Calculated properties

trigonal thallium calcium manganese chloride (TlCaMnCl6) (P-3); r²SCAN+U+rVV10; magnetization M: 0.00 μB/atom
CeRu4Sb12 (Im-3); DFT (r2SCAN); magnetization M: 0.00 μB/atom
NaMg2TiF8 (Cmmm); r²SCAN+U; magnetization M: 0.08 μB/atom
(NH4)2VF5 (Pnma); r²SCAN+U+rVV10; magnetization M: 0.00 μB/atom
CaNi5In (R-3m); DFT (r2SCAN); magnetization M: 0.00 μB/atom
monoclinic yttrium magnesium iridium oxide (Y2MgIrO6) (P2_1/c); DFT (r2SCAN); magnetization M: 0.00 μB/atom
triclinic sodium thallium copper fluoride (NaTl2CuF8) (P-1); r²SCAN+U; magnetization M: 0.00 μB/atom
orthorhombic VMoPt2 intermetallic (Cmmm); DFT (r2SCAN); magnetization M: 0.00 μB/atom
monoclinic thallium calcium iron chloride (Tl2CaFeCl6) (P2_1/c); r²SCAN+U+rVV10; magnetization M: 0.00 μB/atom
monoclinic W2MnSe2S4 (Pc); r²SCAN+rVV10; magnetization M: 0.00 μB/atom
tetragonal Cu3Ra2O4Br2 (I4/mmm); r²SCAN+U; magnetization M: 0.09 μB/atom
monoclinic bismuth niobium oxide (Bi5Nb2O12) (C2/m); DFT (r2SCAN); magnetization M: 0.00 μB/atom
orthorhombic cesium neptunium telluride (Cs2NpTe3) (Cmcm); r²SCAN+rVV10; magnetization M: 0.00 μB/atom
Zr5Ga3 (P63/mcm); DFT (r2SCAN); magnetization M: 0.15 μB/atom
rhombohedral zinc manganese fluoride (Zn2MnF6) (R3); r²SCAN+U; magnetization M: 0.56 μB/atom
monoclinic HgCuH2F6 (P2_1/c); r²SCAN+U; magnetization M: 0.00 μB/atom
orthorhombic copper zinc tin oxide (CuZnSnO4) (Imma); DFT (r2SCAN); magnetization M: 0.00 μB/atom
hexagonal Mg15V intermetallic (P-6m2); DFT (r2SCAN); magnetization M: 0.00 μB/atom
RbTl2PuCl6 (P21/c); r²SCAN+U; magnetization M: 0.50 μB/atom
rhombohedral rubidium plutonium iodide (Rb6PuI8) (R-3); r²SCAN+U; magnetization M: 0.40 μB/atom
tetragonal strontium vanadium ruthenium arsenide (SrVRuAs2) (I-4m2); DFT (r2SCAN); magnetization M: 0.00 μB/atom
trigonal rubidium strontium neptunium chloride (RbSrNpCl6) (P-31c); r²SCAN+rVV10; magnetization M: 0.00 μB/atom
orthorhombic Mo2Co3Ir3 intermetallic (Amm2); DFT (r2SCAN); magnetization M: 0.00 μB/atom
monoclinic silver americium chloride (AgAm2Cl8) (C2/m); r²SCAN+rVV10; magnetization M: 1.00 μB/atom
TiMnGa2 (P4/mmm); DFT (r2SCAN); magnetization M: 0.76 μB/atom
cubic ZrCo4Al intermetallic (F-43m); DFT (r2SCAN); magnetization M: 0.90 μB/atom
hexagonal uranium cobalt boride (UCo4B) (P6/mmm); DFT (r2SCAN); magnetization M: 0.22 μB/atom
orthorhombic silver chromium tantalum sulfide (Ag2Cr3TaS8) (P222_1); DFT (r2SCAN); magnetization M: 0.64 μB/atom
Sr2MnNpS6 (P21/c); DFT (r2SCAN); magnetization M: 0.60 μB/atom
monoclinic lithium cuprate (Li2CuO2) (C2/m); r²SCAN+U; magnetization M: 0.00 μB/atom [experiment: Li2CuO2 (Immm): saturation moment per atom 0.198 μB (single crystal, in a saturating field, 1.45 K, pulsed-field magnetization to 60 T)]
monoclinic Zr4CoBi intermetallic (P2_1/m); DFT (r2SCAN); magnetization M: 0.00 μB/atom
monoclinic TiPdAu4 intermetallic (P2_1/m); DFT (r2SCAN); magnetization M: 0.00 μB/atom